Calculated properties

1. RuFeIr$_4$ (space group Pmmm): r2SCAN meta-GGA unit-cell edge length a 2.699 Å, b 3.797 Å, lattice parameter c 8.070 Å
2. L10 AuCu (space group P4/mmm), Ti substituting for Cu, 1 in 16: r2SCAN meta-GGA unit-cell edge length a 2.923 Å, lattice parameter c 3.434 Å, average distance from the dopant site to its 12 nearest neighbors 2.781 Å, relative change in volume per atom 1.014 %
3. GeSi$_3$C$_3$Sn (space group C2): r2SCAN meta-GGA unit-cell edge length a 10.65 Å, b 4.795 Å, lattice parameter c 9.585 Å
4. Bi6TeO12 (space group R-3): HSE06 hybrid DFT unit-cell edge length a 10.59 Å, lattice parameter c 9.319 Å
5. TiPtGa (space group P6$_3$/mmc): r2SCAN meta-GGA unit-cell edge length a 4.375 Å, lattice parameter c 5.512 Å, crystal density 11.36 g/cm^3, average nearest-neighbor distance ⟨d$_{NN}$⟩ 2.603 Å, smallest interatomic separation 2.526 Å
6. TaMn$_4$Cd (space group F$\bar{4}$3m): GGA-PBEsol unit-cell edge length a 6.749 Å, crystal density 11.09 g/cm^3, average nearest-neighbor distance ⟨d$_{NN}$⟩ 2.513 Å, Mn–neighbour distance averaged over the 6 closest atoms 2.386 Å
7. TiNbRu$_6$ (space group P4/mmm): r2SCAN meta-GGA unit-cell edge length a 3.853 Å, lattice parameter c 7.681 Å
8. YRuAl$_{11}$ (space group P$\bar{1}$): r2SCAN meta-GGA unit-cell edge length a 5.175 Å, b 6.821 Å, lattice parameter c 7.051 Å
9. Sc$_3$PdAl$_3$Si$_2$ (space group P31m), Sn at the Si position, sublattice concentration 1/6: r2SCAN meta-GGA unit-cell edge length a 6.670 Å, lattice parameter c 4.080 Å, average distance from the dopant site to its 9 nearest neighbors 2.855 Å, relative change in volume per atom 2.357 %
10. zircon-type YVO$_4$, Dy at the Y position, sublattice concentration 1/6: GGA-PBEsol unit-cell edge length a 7.109 Å, lattice parameter c 6.241 Å, average distance from the dopant site to its 8 nearest neighbors 2.357 Å, relative change in volume per atom 0.044 %
11. Nb2V2C3 (space group C2/m): r2SCAN meta-GGA unit-cell edge length a 10.39 Å, b 3.073 Å, lattice parameter c 5.218 Å, lattice angle β of the conventional cell 106.6 degrees
12. Zr3TiN4 (space group I4/mmm), C substituting for N (next to 1 Ti and 5 Zr), 1 in 16: r2SCAN meta-GGA unit-cell edge length a 4.526 Å, lattice parameter c 9.038 Å, average distance from the dopant site to its 6 nearest neighbors 2.237 Å, relative change in volume per atom 0.576 %
13. CaGaAlS$_4$ (space group C2/c): r2SCAN meta-GGA unit-cell edge length a 7.548 Å, b 11.31 Å, lattice parameter c 7.468 Å
14. La$_2$Pd$_4$As$_3$Te (space group P$\bar{4}$m2), Bi at the As position (4-fold site), 8.33% Bi doping: r2SCAN meta-GGA unit-cell edge length a 4.515 Å, lattice parameter c 10.34 Å, average distance from the dopant site to its 4 nearest neighbors 2.838 Å, relative change in volume per atom 1.551 %
15. VTa$_4$NbC$_6$ (space group P3m1), Mn at the vanadium position, sublattice concentration 1/4: r2SCAN meta-GGA unit-cell edge length a 3.139 Å, lattice parameter c 15.22 Å, average distance from the dopant site to its 6 nearest neighbors 2.143 Å, relative change in volume per atom 0.214 %
16. LaRh$_4$Sn$_6$ (space group I$\bar{4}$2m): r2SCAN meta-GGA unit-cell edge length a 7.012 Å, lattice parameter c 9.653 Å
17. EuPtGe$_3$ (space group I4mm): GGA-PBEsol unit-cell edge length a 4.446 Å, lattice parameter c 9.935 Å, crystal density 9.554 g/cm^3, average nearest-neighbor distance ⟨d$_{NN}$⟩ 2.612 Å, smallest interatomic separation 2.423 Å [observed: a = 4.463, c = 10.062 Å (293 K, diffraction)]
18. Na2GaI3 (space group C2/m), Te substituting for I (site 1 of 2), 1 in 15: HSE06 hybrid DFT unit-cell edge length a 7.925 Å, b 13.89 Å, lattice parameter c 4.625 Å, average distance from the dopant site to its 6 nearest neighbors 3.096 Å, relative change in volume per atom -2.192 %
19. Ta$_2$CSb$_2$ (space group R$\bar{3}$m), Zr at the Ta position, sublattice concentration 1/14: r2SCAN+D3(BJ) unit-cell edge length a 3.233 Å, lattice parameter c 32.30 Å, average distance from the dopant site to its 3 nearest neighbors 2.299 Å, relative change in volume per atom 0.509 %
20. FeNi$_2$ (space group P$\bar{6}$2m): r2SCAN meta-GGA unit-cell edge length a 6.828 Å, lattice parameter c 2.456 Å
21. Li$_2$TiTeO$_6$ (space group R3), Pb at the Li position (3-fold site), sublattice concentration 1/8: r2SCAN meta-GGA unit-cell edge length a 5.201 Å, lattice parameter c 13.45 Å, average distance from the dopant site to its 3 nearest neighbors 2.319 Å, relative change in volume per atom 6.689 %
22. Ba$_2$SrNBi (space group P2/m), Ge at the Bi position, sublattice concentration 1/6: r2SCAN meta-GGA unit-cell edge length a 5.278 Å, b 5.489 Å, lattice parameter c 5.519 Å, average distance from the dopant site to its 12 nearest neighbors 3.780 Å, relative change in volume per atom -1.072 %
23. HgSnSe (space group P3m1): r2SCAN meta-GGA unit-cell edge length a 4.272 Å, lattice parameter c 5.521 Å
24. LaRuCoB$_2$ (space group I$\bar{4}$m2): r2SCAN meta-GGA unit-cell edge length a 3.791 Å, lattice parameter c 10.15 Å, crystal density 7.301 g/cm^3, average nearest-neighbor distance ⟨d$_{NN}$⟩ 2.273 Å, smallest interatomic separation 2.050 Å